Calculated properties

When A15 Nb3Ge (Pm-3n) is calculated with LDA, the atomic volume is 16.3 Å^3/atom. Measurements on it find a volume of 17.25 Å³/atom (diffraction).

We ran r2SCAN+D3 on t-sodium tetrathioantimonate and found that its atomic volume is 22.4 Å^3/atom. In experiments on it, the volume is 23.39 Å³/atom (diffraction).

When BaHgSe$_2$ (Pmc2$_1$, no. 26) is calculated with B3LYP, the atomic volume is 33.9 Å^3/atom. In experiments on it, the volume is 30.76 Å³/atom (153 K, diffraction).

When TaCl$_4$ (tantalum(IV) chloride) (C2/m, no. 12) is calculated with PBE, the atomic volume is 31.6 Å^3/atom. Experimentally, TaCl4 (C2/m) has a volume of 24.57 Å³/atom (diffraction).

When wurtz-stannite Cu$_2$MgSiS$_4$ is calculated with HSE06, the atomic volume is 19.0 Å^3/atom. When it is measured, the volume is 18.83 Å³/atom (293 K, diffraction).

We ran RPBE on B2 ScAg and found that its atomic volume is 21.1 Å^3/atom. Experiment gives it a volume of 19.86 Å³/atom (diffraction).

When spinel CuRh$_2$S$_4$ (Fd$\bar{3}$m, no. 227) is calculated with r2SCANh, the atomic volume is 16.7 Å^3/atom. In experiments on it, the volume is 16.76 Å³/atom (diffraction).

When antifluorite dipotassium telluride is calculated with PBE+D3, the atomic volume is 44.0 Å^3/atom. As measured, it has a volume of 45.15 Å³/atom (diffraction).

We ran revPBE on PdPb$_2$ (I4/mcm, no. 140) and found that its atomic volume is 25.0 Å^3/atom. In experiments on it, the volume is 22.95 Å³/atom (diffraction).

We ran r2SCAN0 on LaNi$_{12}$B$_6$ (Cmc2$_1$, no. 36) and found that its atomic volume is 10.0 Å^3/atom. When it is measured, the volume is 10.37 Å³/atom (diffraction).

When brownmillerite dicalcium ferrite is calculated with LAK, the atomic volume is 12.6 Å^3/atom. In the lab, it shows a volume of 12.40 Å³/atom (diffraction).

When Cs$_2$Hg$_3$S$_4$ (Ibam, no. 72) is calculated with HSEsol, the atomic volume is 28.8 Å^3/atom. In experiments on Cs2Hg3S4 (Ibam), the volume is 29.19 Å³/atom (293 K, diffraction).

When SrB$_6$ (strontium boride) (Pm$\bar{3}$m, no. 221) is calculated with optB88-vdW, the atomic volume is 10.5 Å^3/atom.

When wurtzite CdSe (P63mc) is calculated with r2SCAN, the atomic volume is 28.9 Å^3/atom. In the lab, it shows a volume of 28.05 Å³/atom (diffraction).

When tetragonal lanthanum oxide chloride is calculated with r2SCANh, the atomic volume is 19.6 Å^3/atom. Experimentally, it has a volume of 19.47 Å³/atom (293 K, diffraction).

We ran MS2 on KTP-type RTP and found that its atomic volume is 13.9 Å^3/atom. As measured, it has a volume of 13.91 Å³/atom (293 K, diffraction).